How well do first-principles methods describe Rb2Cr(SO4)2·6H2O (P21/c)?

### Volume
| source | value | notes |
|---|---|---|
| lab | 11.29 Å³/atom | 293 K, diffraction |
| lab | 11.11 Å³/atom | 100 K, diffraction |
| r²SCAN+U | 11.27 Å³/atom | calculated |